DFT results

At the MACE-MPA-0 (machine-learned potential) level, Si3Ge5 in R3m shows a formation enthalpy of 0.01 eV atom⁻¹.

According to PBEsol, BaNiCu2 in R3m (+1% biaxial strain in the (0001) plane) has a mean atomic volume of 20.2 Å³ per atom.

According to vdW-DF3-opt2, 1T-NbSe2 has a mean atomic volume of 21.5 Å³ per atom. When NbSe2 (P-6m2) is measured, the volume is 22.24 Å³/atom (diffraction).

At the r2SCAN level, MnFeSi2 in P4/mmm shows a θ_D from elastic constants of 685.7 K.